Computed values

ZrYPSe (R3m) by PET-MAD-S 1.6 (machine-learned potential) -> atomic volume 21.5 A^3/atom
C11b PdTi₂, -4.5% biaxial strain in the (100) plane by r²SCAN -> lowest ω_opt(Γ) (< 0 if imaginary) 160.6 cm⁻¹
Cs4Cu3Ag (Pmm2), +1% biaxial strain in the (001) plane by HISS -> atomic volume 43.8 A^3/atom
Cu₅AgPt₂ (P4/mmm) by GGA-PBEsol -> atomic volume 13.0 A^3/atom
NiAuIn2 (P4/mmm), at 10 GPa by r2SCAN+SOC -> atomic volume 16.2 A^3/atom
AlNbO4 (Cmmm), +3% uniaxial strain along [100], other dimensions held by HSE -> calculated Eg (direct) 2.950 eV, E(ε) − E(0) 16.34 meV per atom, uniaxial stress (+ tensile, − compressive) 17.20 GPa
zircon-type VScO₄, at 8 GPa by r²SCAN -> atomic volume 11.2 A^3/atom [experimental value: VScO4 (I41/amd) at ambient pressure: volume 11.79 Å³/atom (296 K, diffraction)]
Sn2SeTe (Pmmn) by HSE (remark: doubtful: it includes the strain energy of another functional's geometry) -> enthalpy of formation -0.31 eV/atom
TiMoRuPt (Pmmm) by PET-MAD-S 1.6 (machine-learned potential) -> lowest ω_opt(Γ) (< 0 if imaginary) 78.48 cm⁻¹
Ca₂SrS₃ (P3̄m1) by LDA -> ΘD (elastic) 419.9 K
RbLiBr2 (Immm) by r²SCAN -> atomic volume 31.5 A^3/atom [experimental value: RbLiBr2 (Cmcm): volume 31.56 Å³/atom (diffraction)]
F (Fmmm), at 1 GPa by LDA -> atomic volume 11.0 A^3/atom